Simulation summary

DFT-PBE predicts that sodium peroxide (NaO) in Immm (-3.6% biaxial strain in the (010) plane) has a low-frequency dielectric constant of 4.8. DFT (LDA) predicts that strontium selenide (SrSe) in Fm-3m has a low-frequency dielectric constant of 11.3. In the lab, SrSe (Fm-3m) shows a static permittivity of 8.5. DFT-PBEsol gives beta-beryllium oxide a low-frequency dielectric constant of 6.9. Experimentally, BeO (P63mc) has a static permittivity of 6.8 (ceramic). DFT-PBEsol predicts that ZrCoBi in F-43m has a low-frequency dielectric constant of 29.2. DFT-PBEsol predicts that ScGa2AlO6 in R3 (-0.75% biaxial strain in the (0001) plane) has a low-frequency dielectric constant of 14.9. PBE+D4 gives zinc-blende boron nitride (+2% biaxial strain in the (001) plane, other dimensions held) a low-frequency dielectric constant of 7.1. In experiments on unstrained BN (F-43m), the static permittivity is 7.1 (300 K, infrared reflectivity). DFT (LDA) predicts that MgZn2S3 in Imm2 has a low-frequency dielectric constant of 8.0. DFT-PBE predicts that NaKClI in R3m (at 2 GPa) has a low-frequency dielectric constant of 5.6. DFT-PBE predicts that MgZnW2O8 in P2 has a low-frequency dielectric constant of 17.1. DFT-PBEsol predicts that K2ClBr in R-3m has a low-frequency dielectric constant of 5.3. PBE+D3(BJ) gives BeBr2 in Ibam (+1.5% uniaxial strain along [001]) a low-frequency dielectric constant of 4.1. DFT (r2SCAN) predicts that GeSiC2 in P3m1 has a low-frequency dielectric constant of 10.2.